* PbSb4S7 (space group P-3m1, No. 164): HSE06+D3 volume per atom 23 A^3/atom
* H-phase Ti2AlC: r2SCAN volume per atom 14 A^3/atom
* Y6Tl2C (space group Fm-3m, No. 225): r2SCAN volume per atom 26 A^3/atom
* La3ScS6 (space group R-3): r2SCAN+rVV10 volume per atom 27 A^3/atom
* Mn4Sb2O9 (space group P-3c1, No. 165): r2SCAN volume per atom 12 A^3/atom
* Cu2CdSiTe3S (space group Cm, No. 8): r2SCAN volume per atom 26 A^3/atom
* CsNO3 (space group Pmmn): HSE06+D3 volume per atom 17 A^3/atom; vs expt.: CsNO3 (P31): volume = 18.00 Å³/atom (diffraction)
* CaNdAlO4 (space group I4mm, No. 107): HSE06 volume per atom 12 A^3/atom
* Mn3Ga2Al2 (space group I4/mmm, No. 139): r2SCAN volume per atom 14 A^3/atom
* Pr4GaSe3 (space group Pm-3m, No. 221): r2SCAN volume per atom 28 A^3/atom
* LaRh3P (space group P4mm): r2SCAN volume per atom 17 A^3/atom
* ordered BeTe0.6Se0.4 (space group C2, No. 5): r2SCAN+rVV10 volume per atom 20 A^3/atom
* HfTiZnN (space group Cmcm, No. 63): r2SCAN volume per atom 14 A^3/atom
* Heusler Cu2ZrAl (space group Fm-3m): PBEsol volume per atom 15 A^3/atom
* Y2O2Se (space group P-3m1, No. 164): HSE06 volume per atom 17 A^3/atom
* FeCo5Ga4 (space group R-3m, No. 166): r2SCAN volume per atom 12 A^3/atom